Simulation summary

With HSE06+D3, we obtain for chalcopyrite zinc tin arsenide a theoretical minimum vertical gap between the valence and conduction bands of 0.91 eV, a theoretical fundamental gap including spin–orbit effects of 0.79 eV, a D_calc of 5.68 g/cc and a formation energy ΔEcp relative to the most competing phases of -68 meV atom⁻¹. In the lab, it shows a band gap of 0.7 eV (polycrystal, thermal gap from Arrhenius slope of high-temperature conductivity), a band gap of 0.7 eV and a density of 5.53 g/cm³ (298 K, pycnometry). Calculations on Cs2Te3 (Immm) with HSE yield a theoretical minimum vertical gap between the valence and conduction bands of 1.34 eV and a theoretical fundamental gap including spin–orbit effects of 1.23 eV. Calculations on Gd3BiO3 (C2/m) with r²SCAN yield a theoretical minimum vertical gap between the valence and conduction bands of 0.65 eV. Calculations on AgCdAlTe3 (Cc) with HSE06+D3 yield a theoretical minimum vertical gap between the valence and conduction bands of 1.82 eV, a theoretical fundamental gap including spin–orbit effects of 1.65 eV, a D_calc of 5.70 g/cc and a formation energy ΔEcp relative to the most competing phases of 15 meV atom⁻¹. Calculations on phenacite-type germanium(IV) nitride with r2SCANh yield a theoretical minimum vertical gap between the valence and conduction bands of 3.59 eV, a theoretical fundamental gap including spin–orbit effects of 3.59 eV, a D_calc of 5.31 g/cc and a formation energy ΔEcp relative to the most competing phases of -169 meV atom⁻¹. Experimentally, Ge3N4 (phase not stated) has a density of 5.25 g/cm³ (300 K). Calculations on Zn5SeS4 (I-4m2) with HSE yield a theoretical minimum vertical gap between the valence and conduction bands of 2.96 eV, a theoretical fundamental gap including spin–orbit effects of 2.88 eV, a D_calc of 4.31 g/cc and a formation energy ΔEcp relative to the most competing phases of 6 meV atom⁻¹. With r2SCANh, we obtain for AuIn5Se8 (P-42m) a theoretical minimum vertical gap between the valence and conduction bands of 1.05 eV, a D_calc of 5.81 g/cc and a formation energy ΔEcp relative to the most competing phases of 21 meV atom⁻¹. Calculations on stannite CuZn2InSe4 with HSE06+D3 yield a theoretical minimum vertical gap between the valence and conduction bands of 1.58 eV, a theoretical fundamental gap including spin–orbit effects of 1.49 eV, a D_calc of 5.65 g/cc and a formation energy ΔEcp relative to the most competing phases of 3 meV atom⁻¹. Calculations on SrMgO2 (P3121) with HSE yield a theoretical minimum vertical gap between the valence and conduction bands of 4.94 eV. Calculations on Ruddlesden-Popper barium orthostannate (I4/mmm) with HSE yield a theoretical minimum vertical gap between the valence and conduction bands of 4.82 eV. Calculations on PbZrO4 (P2/c) with HSE yield a theoretical minimum vertical gap between the valence and conduction bands of 3.48 eV and a theoretical fundamental gap including spin–orbit effects of 3.34 eV. Calculations on ZnBeSe2 (I-42d) with r²SCAN yield a theoretical minimum vertical gap between the valence and conduction bands of 3.15 eV. With HSE, we obtain for ZnZrN2 (Pna21) a theoretical minimum vertical gap between the valence and conduction bands of 4.05 eV and a theoretical fundamental gap including spin–orbit effects of 3.74 eV. Calculations on Rb2Mo3O10 (C2/c) with HSE yield a theoretical minimum vertical gap between the valence and conduction bands of 4.97 eV. Calculations on RbBi3O4I2 (Amm2) with HSE yield a theoretical minimum vertical gap between the valence and conduction bands of 3.03 eV and a theoretical fundamental gap including spin–orbit effects of 2.01 eV. With HSE, we obtain for Li2TeCl6 (P-31m) a theoretical minimum vertical gap between the valence and conduction bands of 3.47 eV. Calculations on CaZnOS (calcium zinc oxysulfide) (P63mc) with r²SCAN yield a theoretical minimum vertical gap between the valence and conduction bands of 3.39 eV. When it is measured, the band gap is 4.27 eV (powder, diffuse reflectance). With HSE, we obtain for KBaPrWO6 (F-43m) (remark: 4f levels left out) a theoretical minimum vertical gap between the valence and conduction bands of 3.90 eV and a theoretical fundamental gap including spin–orbit effects of 3.83 eV. With HSE, we obtain for Li4Sc2O5 (R3m) a theoretical minimum vertical gap between the valence and conduction bands of 5.29 eV. Calculations on CdGaAsS (Pca21) with HSE yield a theoretical minimum vertical gap between the valence and conduction bands of 1.72 eV and a theoretical fundamental gap including spin–orbit effects of 1.64 eV. Calculations on C2F6 (perfluoroethane) (C2/m) with HSE yield a theoretical minimum vertical gap between the valence and conduction bands of 11.92 eV. With HSE, we obtain for Ga3O3(AsO4) (R3m) a theoretical minimum vertical gap between the valence and conduction bands of 4.68 eV. Calculations on Bi4SnTe7 (P-3m1) with HSE yield a theoretical minimum vertical gap between the valence and conduction bands of 0.67 eV and a theoretical fundamental gap including spin–orbit effects of 0.10 eV. Calculations on BaVTeO6 (P-31c) with r2SCAN+U yield a theoretical minimum vertical gap between the valence and conduction bands of 1.55 eV. With r2SCANh, we obtain for Y3IrO6 (R-3) a theoretical minimum vertical gap between the valence and conduction bands of 3.54 eV, a theoretical fundamental gap including spin–orbit effects of 3.34 eV, a D_calc of 6.78 g/cc and a formation energy ΔEcp relative to the most competing phases of 57 meV atom⁻¹. Calculations on Sr4Ga6O13 (Iba2) with HSE yield a theoretical minimum vertical gap between the valence and conduction bands of 3.35 eV, a D_calc of 5.71 g/cc and a formation energy ΔEcp relative to the most competing phases of 104 meV atom⁻¹. Calculations on Y2P4O13 (C2221) with HSE yield a theoretical minimum vertical gap between the valence and conduction bands of 7.66 eV. With HSE, we obtain for Ag2HgGeTe2Se2 (C2) a theoretical minimum vertical gap between the valence and conduction bands of 0.58 eV and a theoretical fundamental gap including spin–orbit effects of 0.43 eV. Calculations on K2U2O7 (potassium diuranate) (P21/c) with HSE yield a theoretical minimum vertical gap between the valence and conduction bands of 3.69 eV, a D_calc of 5.99 g/cc and a formation energy ΔEcp relative to the most competing phases of -76 meV atom⁻¹. With HSE, we obtain for monoclinic germanium phosphide (C2/m) a theoretical minimum vertical gap between the valence and conduction bands of 1.34 eV. Measurements on it find a band gap of 0.9 eV. With HSE, we obtain for H-neodymium orthoborate (remark: 4f levels left out) a theoretical minimum vertical gap between the valence and conduction bands of 6.95 eV and a theoretical fundamental gap including spin–orbit effects of 6.79 eV. Calculations on Li3AlH6 (R-3) with HSE yield a theoretical minimum vertical gap between the valence and conduction bands of 4.91 eV, a D_calc of 1.04 g/cc and a formation energy ΔEcp relative to the most competing phases of -14 meV atom⁻¹. Measurements on it find a density of 1.02 g/cm³.